Computed values

Calculations on an atomically thin sheet of trigonal ScAgP2S6 in P-31c, #163 (1-layer) with PBE+D3(BJ) yield a computed electronic band gap of 1.98 eV.

Calculations on orthorhombic CoCrS2Br2 in Pmm2, #25 with r²SCAN (remark: doubtful: so small a gap may close between the k-points) yield a computed electronic band gap of 0.04 eV.

With r2SCAN0, we obtain for monoclinic Hf2TiSi3O12 in P2, #3 a computed electronic band gap of 7.32 eV.

With optB86b-vdW, we obtain for a (001)-oriented surface of monoclinic Ru2GeSi in P21, #4 (14.3 Å slab) a computed electronic band gap of 0.00 eV. Experimentally, bulk RuSi0.5Ge0.5 (alloy, P213) has a band gap of 0.2 eV (electrical transport).

Calculations on the (11-20) surface of Ga2AuBi3 in P6/mmm (8.2 Å film) with PBE yield a computed electronic band gap of 0.00 eV.

With BLYP, we obtain for a (111)-oriented surface of awaruite (Ni3Fe) (8.2 Å slab) a computed electronic band gap of 0.00 eV.

Calculations on γ-GaSe in R3m with LDA yield a computed electronic band gap of 0.55 eV. Experimentally, GaSe (R3m) has a band gap of 2.01 eV (295 K, photoluminescence peak).

Calculations on a sheet of VSnS4 with HSEsol yield a computed electronic band gap of 0.00 eV.

With GLLB-SC, we obtain for SnSi3C4 in P3m1 a computed electronic band gap of 2.09 eV.

Calculations on trigonal GaAlTe2 (gallium aluminum telluride) in P3m1, #156 with HSE06@PBE yield a computed electronic band gap of 0.92 eV.

With HSE06@PBE, we obtain for a (001)-oriented surface of rock-salt AgBr in Fm-3m, #225 (11.7 Å slab) a computed electronic band gap of 2.23 eV. As measured, bulk AgBr (Fm-3m) has a band gap of 2.5 eV (powder, UV-vis diffuse reflectance).

With LDA, we obtain for a (100)-oriented surface of monoclinic YSc4N5 (yttrium scandium nitride) in C2/m, #12 (18.8 Å slab) a computed electronic band gap of 0.23 eV.

With HSE06@PBE, we obtain for tetragonal BaSrHfZrO6 in P4/nmm, #129 a computed electronic band gap of 5.27 eV.

Calculations on a sheet of ZrPtSe2Te2 in Pm (2 layers) with vdW-DF-cx yield a computed electronic band gap of 0.00 eV.

Calculations on a (001) film of Ta3N5 (about 10 Å thick, with Sb for the outermost Ta) with HSE06@PBE yield a computed electronic band gap of 1.48 eV.

With rev-vdW-DF2, we obtain for a sheet of InGaS2 in R3m (1 layer) a computed electronic band gap of 1.88 eV.